Simulation summary

According to GGA-PBEsol, GeHfO3 (space group R3m) has a calculated energy band gap of 3.5 eV.
At the HSE12 level, AlTi2W(110) surface (space group Fm-3m) (slab thickness = 11.1 Å) shows a calculated energy band gap of 0.0 eV.
In the lab, Sc2Se4Zn (Fd-3m) shows a band gap of 1.35 eV (powder, diffuse reflectance). At the HSE level, spinel Sc2Se4Zn shows a calculated energy band gap of 1.0 eV.
At the HSE level, Cu2HPS4 (space group P1) shows a calculated energy band gap of 2.5 eV.
At the HSE06+D3(BJ) level, Nb2Sn3S6Se4 (space group Cm) shows a calculated energy band gap of 0.4 eV.
At the HSE level, Cu5GePd6(010) surface (space group Cmmm) (slab thickness = 12.6 Å) shows a calculated energy band gap of 0.0 eV.
At the HSE level, Cu4FeS2Se2 (space group Fmm2) shows a calculated energy band gap of 0.0 eV.
In experiments on PdPS (Pbcn), the band gap is 1.4 eV (single crystal, 300 to 450 K, thermal gap, twice the activation energy, resistivity vs temperature). At the HSE level, PdPS (space group P213) shows a calculated energy band gap of 0.0 eV.
According to r²SCAN, CSc3 (space group Immm) has a calculated energy band gap of 0.0 eV.
According to optB88-vdW, Br6Cs2W(111) surface (space group Fm-3m) (slab thickness = 18.3 Å) has a calculated energy band gap of 0.0 eV.
At the GGA-PBEsol level, La3CoAl3Si2 (space group P-62m) shows a calculated energy band gap of 0.0 eV.
Experiment gives MgSc2Se4 (Fd-3m) an optical gap of 2.3 eV (a weak edge, below a stronger one near 2.8 eV, at 295 K, from a Tauc plot of absorption, on a powder). At the r²SCAN level, MgSc2Se4 (space group P-42m) shows a calculated energy band gap of 2.5 eV.
At the HSE level, full-Heusler MgPd2Sb(110) surface (slab thickness = 11.4 Å) shows a calculated energy band gap of 0.0 eV.
At the PBEsol+DMFT level, As3BaMn3(0001) surface (space group P6_3/m) (slab thickness = 10.2 Å) shows a calculated energy band gap of 0.0 eV.
At the HSE level, C2GeInTi4(11-20) surface (space group P-6m2) (slab thickness = 7.7 Å) shows a calculated energy band gap of 0.0 eV.
Experimentally, bulk Sc2Se3 (Fddd) has a band gap of 2.13 eV. According to HISS, the (010) surface of Sc2Se3 (space group P21/m) (13.3 Å film) has a calculated energy band gap of 2.4 eV.
According to DD-RSH-CAM, As2Li9Sb (space group Immm) has a calculated energy band gap of 1.7 eV.
At the HSE level, AuI4K(001) surface (space group P2_1/c) (slab thickness = 20.3 Å) shows a calculated energy band gap of 1.3 eV.
At the r²SCAN level, MgCu3O4 (space group Pm-3m) shows a calculated energy band gap of 0.0 eV.
At the GGA-PBEsol level, GaLa2Te(001) surface (space group Cmcm) (slab thickness = 4.4 Å) shows a calculated energy band gap of 0.0 eV.
At the HISS level, AgCa4CuN2 (space group Amm2) shows a calculated energy band gap of 0.0 eV.
At the HSE level, Li2Se2Sr(11-20) surface (space group P-3m1) (slab thickness = 8.6 Å) shows a calculated energy band gap of 3.5 eV.
At the LDA level, NiRuSc2(110) surface (space group P4/mmm) (slab thickness = 13.5 Å) shows a calculated energy band gap of 0.0 eV.
According to r²SCAN, AuCl2K(010) surface (space group C2/m) (slab thickness = 14.8 Å) has a calculated energy band gap of 3.8 eV.